{"compound": "Ga4NSb3", "space_group": "P-4m2, #115", "method": "r²SCAN+D3(BJ)", "mean density of states in a window of roughly ±0.2 eV centred on E_F [states/eV per atom]": 0.186}
{"compound": "ordered TaS0.5Se1.5", "space_group": "P3m1, #156", "method": "DFT-LDA", "mean density of states in a window of roughly ±0.2 eV centred on E_F [states/eV per atom]": 0.780}
{"compound": "WMoP3Sb", "space_group": "Cm, #8", "system": "lattice fixed to that of WMoP3As", "method": "DFT (PBEsol)", "mean density of states in a window of roughly ±0.2 eV centred on E_F [states/eV per atom]": 0.176}
{"compound": "ZnAl2CGe", "space_group": "P3m1, #156", "method": "WC", "mean density of states in a window of roughly ±0.2 eV centred on E_F [states/eV per atom]": 0.415}
{"compound": "Mg2Cu3Au", "space_group": "R-3m", "method": "DFT (PBEsol)", "mean density of states in a window of roughly ±0.2 eV centred on E_F [states/eV per atom]": 0.432}
{"compound": "CaIn2Si2", "space_group": "P4mm", "method": "DFT (PBEsol)", "remark": "doubtful", "mean density of states in a window of roughly ±0.2 eV centred on E_F [states/eV per atom]": 0.163}
{"compound": "ordered W0.5Mo0.5N", "space_group": "Pmm2, #25", "system": "-1% (100) biaxial strain", "method": "optB86b-vdW", "mean density of states in a window of roughly ±0.2 eV centred on E_F [states/eV per atom]": 0.525, "strain energy [meV per atom]": 4.927, "mean in-plane stress σ_∥ (positive = tensile) [GPa]": -7.755}
{"compound": "bcc La", "method": "r2SCAN meta-GGA", "mean density of states in a window of roughly ±0.2 eV centred on E_F [states/eV per atom]": 2.740, "average Fermi velocity [10⁵ m/s]": 2.923}
{"compound": "NbWSSe3", "space_group": "P3m1, #156", "method": "DFT (PBE)", "mean density of states in a window of roughly ±0.2 eV centred on E_F [states/eV per atom]": 0.483}
{"compound": "gold indium selenide AuInSe2", "space_group": "P3m1, #156", "method": "SCAN", "mean density of states in a window of roughly ±0.2 eV centred on E_F [states/eV per atom]": 0.170}
{"compound": "platinum cobalt silicide PtCo2Si6", "space_group": "Immm, #71", "method": "r2SCAN meta-GGA", "mean density of states in a window of roughly ±0.2 eV centred on E_F [states/eV per atom]": 0.294}
{"compound": "Zr5CN4", "space_group": "C2/m", "system": "+2% biaxial strain in the (100) plane", "method": "DFT (PBEsol)", "mean density of states in a window of roughly ±0.2 eV centred on E_F [states/eV per atom]": 0.298, "strain energy [meV per atom]": 14.67, "mean in-plane stress σ_∥ (positive = tensile) [GPa]": 9.751}
{"compound": "Fe2MnNi intermetallic", "space_group": "P3m1, #156", "method": "DFT (PBE)", "mean density of states in a window of roughly ±0.2 eV centred on E_F [states/eV per atom]": 1.301, "average Fermi velocity [10⁵ m/s]": 2.522, "spin polarization around the Fermi energy [%]": -7.78, "maximum site-projected spin moment [Bohr magnetons]": 2.016, "orientationally averaged unscreened plasma frequency [eV]": 4.943, "unscreened plasma energy in the basal plane [eV]": 5.335}
{"compound": "Ge2Si2C", "space_group": "R3m, #160", "method": "PBE+D3(BJ)", "mean density of states in a window of roughly ±0.2 eV centred on E_F [states/eV per atom]": 0.141}
{"compound": "ThOs2Si2", "space_group": "I4/mmm", "system": "+3% uniaxial strain along [001]", "method": "optB88-vdW", "mean density of states in a window of roughly ±0.2 eV centred on E_F [states/eV per atom]": 0.559}
{"compound": "aluminum tin telluride AlSnTe2", "space_group": "P4/mmm, #123", "method": "LAK", "mean density of states in a window of roughly ±0.2 eV centred on E_F [states/eV per atom]": 0.385, "average Fermi velocity [10⁵ m/s]": 6.544}
{"compound": "CoNiCu intermetallic", "space_group": "P3m1, #156", "system": "-2.4% uniaxial deformation along [11-20], cell otherwise fixed", "method": "DFT (PBE)", "mean density of states in a window of roughly ±0.2 eV centred on E_F [states/eV per atom]": 1.085, "average Fermi velocity [10⁵ m/s]": 2.986, "spin polarization around the Fermi energy [%]": -68.38, "maximum site-projected spin moment [Bohr magnetons]": 1.634, "σ (uniaxial, tension positive) [GPa]": -8.402}
{"compound": "gamma′-Ni3Al", "space_group": "Pm-3m, #221", "system": "uniaxial strain ε = +2.4% along [001]", "method": "optB88-vdW", "mean density of states in a window of roughly ±0.2 eV centred on E_F [states/eV per atom]": 0.909, "average Fermi velocity [10⁵ m/s]": 2.393, "spin polarization around the Fermi energy [%]": -38.19, "maximum site-projected spin moment [Bohr magnetons]": 0.229, "experiment": "unstrained Ni3Al (cubic Cu3Au type (L1_2), Pm-3m): ordered moment 0.075 μB (for Ni, magnetisation)"}
{"compound": "Ti5C2N3", "space_group": "R-3m", "system": "-3% biaxial strain in the (0001) plane, other dimensions held", "method": "DFT (PBEsol)", "mean density of states in a window of roughly ±0.2 eV centred on E_F [states/eV per atom]": 0.302, "strain energy [meV per atom]": 40.62, "mean in-plane stress σ_∥ (positive = tensile) [GPa]": -24.06}
{"compound": "AcH2", "space_group": "Fm-3m", "method": "WC", "mean density of states in a window of roughly ±0.2 eV centred on E_F [states/eV per atom]": 0.308, "average Fermi velocity [10⁵ m/s]": 5.589}
{"compound": "ZrTaSe4", "space_group": "P-3m1", "method": "vdW-DF-cx", "mean density of states in a window of roughly ±0.2 eV centred on E_F [states/eV per atom]": 0.434}
{"compound": "NiV2", "space_group": "Fm-3m", "method": "PW91", "mean density of states in a window of roughly ±0.2 eV centred on E_F [states/eV per atom]": 1.824, "average Fermi velocity [10⁵ m/s]": 2.433}
{"compound": "Hf2RhGa", "space_group": "Pmmm", "system": "on the lattice of Ti2RhGa", "method": "DFT (PBE)", "mean density of states in a window of roughly ±0.2 eV centred on E_F [states/eV per atom]": 0.690, "average Fermi velocity [10⁵ m/s]": 4.420}
{"compound": "AgCo2Ni intermetallic", "space_group": "Pmm2, #25", "method": "DFT (PBE)", "mean density of states in a window of roughly ±0.2 eV centred on E_F [states/eV per atom]": 1.171, "average Fermi velocity [10⁵ m/s]": 2.363, "spin polarization around the Fermi energy [%]": -71.01, "maximum site-projected spin moment [Bohr magnetons]": 1.803}
{"compound": "CoPtCu intermetallic", "space_group": "I4mm, #107", "method": "DFT (PBE)", "mean density of states in a window of roughly ±0.2 eV centred on E_F [states/eV per atom]": 0.941, "average Fermi velocity [10⁵ m/s]": 3.264, "spin polarization around the Fermi energy [%]": -61.61, "maximum site-projected spin moment [Bohr magnetons]": 1.829, "orientationally averaged unscreened plasma frequency [eV]": 5.971, "unscreened plasma energy in the basal plane [eV]": 6.163}
{"compound": "δ′-Ti2N", "system": "-2.4% (001) biaxial strain", "method": "WC", "mean density of states in a window of roughly ±0.2 eV centred on E_F [states/eV per atom]": 0.378}
{"compound": "zirconium niobium nitride Zr2Nb3N5", "space_group": "I4/mmm, #139", "method": "AM05", "mean density of states in a window of roughly ±0.2 eV centred on E_F [states/eV per atom]": 0.403}
{"compound": "Li4Tl2CSe", "space_group": "R-3m", "method": "rev-vdW-DF2", "mean density of states in a window of roughly ±0.2 eV centred on E_F [states/eV per atom]": 0.255}
{"compound": "ordered PtGe0.5Si0.5", "space_group": "Pmc21, #26", "system": "-3% (001) biaxial strain", "method": "DFT (PBE)", "mean density of states in a window of roughly ±0.2 eV centred on E_F [states/eV per atom]": 0.269, "strain energy [meV per atom]": 21.12, "mean in-plane stress σ_∥ (positive = tensile) [GPa]": -6.758}
{"compound": "CdAl5 intermetallic", "space_group": "P2/m, #10", "method": "r2SCAN meta-GGA", "remark": "doubtful: the k-mesh, or the interpolation on it, may be too coarse", "mean density of states in a window of roughly ±0.2 eV centred on E_F [states/eV per atom]": 0.351}
{"compound": "GeSc2Se2Te2", "system": "sheet, -1% biaxial strain in its plane", "method": "DFT-LDA", "mean density of states in a window of roughly ±0.2 eV centred on E_F [states/eV per atom]": 0.296}
{"compound": "iron cobalt boride FeCoB2", "space_group": "I-4m2, #119", "system": "-2.25% (001) biaxial strain", "method": "DFT (PBE)", "mean density of states in a window of roughly ±0.2 eV centred on E_F [states/eV per atom]": 0.531, "spin polarization around the Fermi energy [%]": -43.86, "maximum site-projected spin moment [Bohr magnetons]": 1.524, "strain energy [meV per atom]": 13.25, "mean in-plane stress σ_∥ (positive = tensile) [GPa]": -11.87}